Computed values

Formula  Symmetry  System  Theory  Remark  Result  measured
α-quartz GeO2  P3121  +3% biaxial strain in the (0001) plane  DFT (PBEsol)  without LO-TO splitting  highest optical phonon frequency at Γ 908 cm⁻¹  unstrained GeO2 (P3121): highest zone-centre phonon = 960 cm⁻¹ (Raman)
wurtzite GaP  P63mc  -  r2SCAN+D4  -  static k value 11  GaP (cubic, F-43m): static permittivity = 11.1
Cu2Ag  #227  -  DFT-LDA  -  minimum optical phonon frequency ω_min at the Γ point (imaginary modes negative) 87.08 cm⁻¹  -
Ni5PtRh2  #139  -  MACE-MPA-0 (machine-learned potential)  -  average volume per atom 13 Å³ per atom  -